Compound & Space group & Case & Method & Remark & Result & expt. \\
\hline
ZrSSe & P21/m & -0.75% biaxial strain in the (100) plane & rVV10 & - & energy relative to the unstrained cell 1.199 meV/atom; mean in-plane stress, positive in tension -1.047 GPa & - \\
InSnI2Br & Cm & - & r2SCAN & - & mean electronic relative permittivity 6.258; long-wavelength refractive index (mean over directions) 2.502 & - \\
WPt5 & P2/m & - & vdW-DF-cx & - & theoretical band gap 0.00 eV & - \\
monoclinic LaAlTe$_2$ & Pm & uniaxially strained by -1.2% along [001] & GW (G₀W₀@r²SCAN) & - & theoretical band gap 0.80 eV & - \\
orthorhombic sodium aluminum hydride & Cmcm & - & DD-RSH-CAM & - & theoretical smallest direct gap 8.116 eV & - \\
Sn2PbSi5 & P-42m & -2.25% uniaxial strain along [001] & GFN1-xTB (tight binding) & - & volume 26.6 Å³ per atom & - \\
triclinic Ag$_4$TeS$_7$ & P1 & under biaxial strain of +3.6% in the (001) plane, other dimensions fixed & PBEsol & without LO-TO splitting & highest zone-center phonon 412 cm⁻¹ & - \\
tetragonal MnFe$_7$N$_2$ & I4/mmm & - & r2SCAN & - & formation energy -0.09 eV per atom & - \\
BaAl2TiO6 & R-3 & - & r2SCAN & - & volume 13.5 Å³ per atom & - \\
wurtzite magnesium telluride & P6$_3$mc & pressure: 2 GPa & r2SCAN & - & volume 32.2 Å³ per atom & MgTe (P63mc) at ambient pressure: volume 33.00 Å³/atom (diffraction) \\
VSb2 & I4/mcm & - & HSE06 & - & density of states within about 0.2 eV of the Fermi level 0.447 states/eV per atom & - \\
tetragonal Rb$_2$SCl$_4$IBr & I4 & in the unit cell of K$_2$SCl$_4$IBr & HSE06 & - & theoretical smallest direct gap 2.474 eV & - \\
orthorhombic PbCd$_4$Se$_5$ & Imm2 & - & PBEsol & - & electron effective mass 0.60 electron masses & - \\
trigonal MgZn$_7$S$_7$Se & P3m1 & - & PET-OMAD-S (machine-learned potential) & - & formation energy -0.86 eV per atom & - \\
Ga2Te3 & I41md & - & PET-OMat-S (machine-learned potential) & - & formation energy -0.32 eV per atom & Ga2Te3 (α, F-43m): formation enthalpy -239 kJ/mol \\
tetragonal Zr$_6$Zn$_2$AlIn$_3$ & I4mm & - & r2SCAN & without LO-TO splitting & highest zone-center phonon 267 cm⁻¹ & - \\